Calculated properties

Calculations on the (101̄0) face of trigonal KFeMo₂O₈ (P3̄m1) (9.8 Å film) with PBEsol+SOC yield a largest spin moment on one atom of 2.911 μB and a largest orbital moment on one atom, in size of 0.033 μB. With PBEsol, we obtain for tetragonal ordered Zr₀.₂₅Ti₀.₇₅Fe (P4/mmm) a density of states within about 0.4 eV of the Fermi level of 0.561 states/eV per atom. With AM05, we obtain for the (010) face of monoclinic CsMgTlTe₂ (C2/m) (7.0 Å film) a calculated smallest direct gap of 1.867 eV. With r2SCAN, we obtain for InGa4Sb5 (I-4) a hole mass (harmonic mean over directions) of 0.047 m_e. Calculations on orthorhombic ScIn₃GaN₅ (Imm2) with MACE-MPA-0 (machine-learned potential) (remark: without LO-TO splitting) yield a highest zone-center phonon frequency of 606 cm-1. Calculations on the (010) surface of CuBSe2 (Pna21) (3.7 Å film) with PBEsol yield a surface energy of 0.33 J/m2. Calculations on the (110) face of cubic HfIrCuAl (F4̄3m) (8.8 Å film) with HSE06 yield a calculated band gap of 0.00 eV. Calculations on an ultrathin sheet of tetragonal Cu₂CrS₄ (I4̄2m) (3 layers) with rVV10 yield an ionization energy of 5.55 eV. Calculations on a neutral missing K atom (site 2 of 2) in rhombohedral K₂TlSbCl₆ (R3) (30-atom cell, from the pure elements) with HSE06 (remark: doubtful: it includes the strain energy of another functional's geometry) yield a formation energy of 4.27 eV. Calculations on the (110) surface of Ra2YMoO6 (Fm-3m) (6.0 Å film) with HSE06 yield a density of states within about 0.2 eV of the Fermi level of 0.507 states/eV per atom. Calculations on the (101̄1) face of trigonal Na₂ThAs₂ (P3̄m1) (13.7 Å film) with HISS yield a calculated smallest direct gap of 0.727 eV. Calculations on a neutral Sb antisite on the Al site (site 2 of 3) in triclinic In₂Ga₂Al₃Sb₇ (P1) (28-atom cell) with HSE03 yield a calculated gap between filled and empty levels of 0.147 eV. Calculations on a neutral missing Au atom (next to 1 Au and 2 Ge) in orthorhombic Ba₂Au₃Ge (Pmm2) (24-atom cell) with r2SCAN yield a mean outward shift of the defect site's first shell of neighbours of 0.057 Å and a largest shift of a host atom of 0.086 Å. With PBEsol, we obtain for Sc2TaBC (C2) a longitudinal speed of sound in a polycrystal of 6.063 km/s, a transverse speed of sound in a polycrystal of 3.602 km/s and an elastic Debye temperature of 481.4 K. Calculations on a Pb-for-Sb substitution (next to 4 Se and 2 Te) in triclinic Bi₄Sb₂Se₄Te₅ (P1) (1 in 4) with r2SCAN+D3(BJ) yield a substitution energy of -0.47 eV. Calculations on hexagonal Mg₆ZnInGa (P6̄2c) with HSE06 yield a calculated band gap of 0.00 eV. With OFR2, we obtain for neutral interstitial H in tetragonal La₄Ag₂O (I4/mmm) (35-atom cell, from the pure elements) (remark: doubtful: it includes the strain energy of another functional's geometry) a formation energy of -0.64 eV. With r2SCAN, we obtain for the (110) face of tetragonal Hf₂MoRu (P4/mmm) (6.8 Å film) a work function of 4.36 eV. Calculations on a Re-for-Ti substitution in monoclinic TiS₃ (P2₁/m) (1 in 8) with HSE06+D3(BJ) (remark: doubtful: a hybrid seldom loses a moment, so this one has probably kept a false state from its start) yield a calculated widest gap near the Fermi level of 1.213 eV, a calculated gap between filled and empty levels of 0.000 eV, a net spin moment of the cell of 0.000 μB and a largest spin moment on one atom of 0.000 μB. In the lab, undoped TiS3 (P21/m) shows a band gap of 1.0 eV. Calculations on the (001) surface of TaPt2 (Cmcm) (4.7 Å film) with PBEsol yield a density of states within about 0.2 eV of the Fermi level of 0.669 states/eV per atom. Calculations on tetragonal AgCdHgAlTe₄ (I4̄) with LDA yield a volume of 30.8 Å³/atom. With vdW-DF2, we obtain for orthorhombic RbPdCuF₅ (Imma) a density of states within about 0.4 eV of the Fermi level of 0.368 states/eV per atom, a spin polarisation near the Fermi level of -58.56 % and a largest spin moment on one atom of 0.614 μB. Calculations on tetragonal Sr₄Mn₃ReSi₄ (I4̄2m) with PET-OMat-S (machine-learned potential) yield an elastic Debye temperature of 289.5 K. Calculations on triclinic VS₂N₃Cl₂ (P1̄) with PET-OMat-S+D3(BJ) (machine-learned potential) yield a formation energy of -0.41 eV/atom. Calculations on rhombohedral Ba₂Pt₆GaAs (R3̄m) with BEEF-vdW (remark: doubtful: it includes the strain energy of another functional's geometry) yield a formation energy of -0.68 eV/atom. With SG4, we obtain for the (100) face of orthorhombic ordered Cd₀.₈Zn₀.₂S (Imm2) (8.1 Å film) an electron affinity of 4.05 eV. Calculations on a neutral V vacancy in VTe2H (R3m) (28-atom cell) with TM (remark: doubtful: the moment doesn't fit the electron count, so bands are partly filled on this k-mesh) yield a net spin moment of the cell of 1.807 μB and a largest spin moment on one atom of 0.260 μB. Calculations on triclinic Ti₈Nb₂C₇N (P1) (close pair) with HSE06 (remark: doubtful: it includes the strain energy of another functional's geometry) yield an interaction energy of the pair (negative for attraction) of 0.033 eV. Calculations on a neutral missing P atom (site 2 of 3) in orthorhombic In₇NP₆ (Imm2) (28-atom cell, from the pure elements) with vdW-DF-C09 (remark: doubtful: it includes the strain energy of another functional's geometry) yield a formation energy of 2.00 eV. With HSEsol, we obtain for D019 Ti3Sn (P63/mmc) a calculated band gap of 0.00 eV. Calculations on Cu2ZrTe3 (C2/m) with N12 yield a density of states within about 0.4 eV of the Fermi level of 0.122 states/eV per atom. Calculations on the (010) surface of La2C2O (C2/c) (8.6 Å film) with r2SCAN yield an electron affinity of 1.97 eV.